{"compound": "Ag3AlGa2S6", "space_group": "P31m, no. 157", "method": "PET-OMat-S (machine-learned potential)", "cell volume per atom [A^3/atom]": 19}
{"compound": "MnCu", "space_group": "P4/mmm", "method": "SevenNet-l3i5 (machine-learned potential)", "remark": "doubtful: it relaxed to a cell whose proportions differ from the given one's by over 8%", "cell volume per atom [A^3/atom]": 13}
{"compound": "ScRhAgAu", "space_group": "Pmmm, no. 47", "method": "r2SCAN", "cell volume per atom [A^3/atom]": 17}
{"compound": "ordered Ga0.5Al0.5P", "space_group": "P3m1, no. 156", "system": "+1% strain applied along the [11-20] axis", "method": "PBEsol", "cell volume per atom [A^3/atom]": 20}
{"compound": "GaAsS3Se", "space_group": "P1, no. 1", "method": "r2SCAN", "cell volume per atom [A^3/atom]": 25}
{"compound": "V7Cr", "space_group": "I4/mmm, no. 139", "system": "+1.5% isotropic strain within the (001) plane", "method": "HSE06", "cell volume per atom [A^3/atom]": 13}
{"compound": "Ag3Tl2BiO6", "space_group": "C2/m, no. 12", "system": "-0.8% isotropic strain within the (100) plane", "method": "HSE06", "cell volume per atom [A^3/atom]": 17}
{"compound": "ordered InP0.5Sb0.5", "space_group": "R3m, no. 160", "method": "PBEsol", "cell volume per atom [A^3/atom]": 30}
{"compound": "ZrS2", "space_group": "I4/m, no. 87", "method": "PET-OMat-S (machine-learned potential)", "cell volume per atom [A^3/atom]": 27}
{"compound": "ordered PdGe0.5Si0.5", "space_group": "P4mm, no. 99", "method": "LDA", "cell volume per atom [A^3/atom]": 15}
{"compound": "Ga2In2BN5", "space_group": "Imm2, no. 44", "method": "HSE06", "cell volume per atom [A^3/atom]": 12}
{"compound": "Pd6GeSi2", "space_group": "P-62m, no. 189", "method": "PBEsol", "cell volume per atom [A^3/atom]": 14}
{"compound": "CaPtWO6", "space_group": "P312", "method": "PET-OMat-S (machine-learned potential)", "cell volume per atom [A^3/atom]": 14}
{"compound": "WMoS3Se", "space_group": "P3m1", "system": "at 4 GPa", "method": "rev-vdW-DF2", "cell volume per atom [A^3/atom]": 17}
{"compound": "TaVAl", "space_group": "Imma, no. 74", "method": "r2SCAN+D3(BJ)", "cell volume per atom [A^3/atom]": 15}
{"compound": "AgCuSb", "space_group": "F-43m, no. 216", "method": "PET-OMat-S (machine-learned potential)", "cell volume per atom [A^3/atom]": 20}
{"compound": "ordered AlP0.4As0.2Sb0.4", "space_group": "R3m, no. 160", "method": "HSE06", "cell volume per atom [A^3/atom]": 24}
{"compound": "VB2", "space_group": "R-3m", "method": "LDA", "cell volume per atom [A^3/atom]": 8, "observed": "VB2 (P6/mmm): volume 7.82 Å³/atom (diffraction)"}
{"compound": "RuCuGa2", "space_group": "P4/mmm", "method": "AM05", "cell volume per atom [A^3/atom]": 13}
{"compound": "CaSn2Se3", "space_group": "P-3m1, no. 164", "method": "WC", "cell volume per atom [A^3/atom]": 26}
{"compound": "Ga7PSb6", "space_group": "I-4m2, no. 119", "method": "r2SCAN", "cell volume per atom [A^3/atom]": 27}
{"compound": "YAsO3", "space_group": "R3m, no. 160", "method": "r2SCAN", "cell volume per atom [A^3/atom]": 17}
{"compound": "BaRhAl2", "space_group": "R-3m, no. 166", "method": "PET-OMat-S (machine-learned potential)", "cell volume per atom [A^3/atom]": 25}
{"compound": "Lu6Al2O", "space_group": "Fm-3m, no. 225", "method": "r2SCAN+rVV10", "cell volume per atom [A^3/atom]": 22}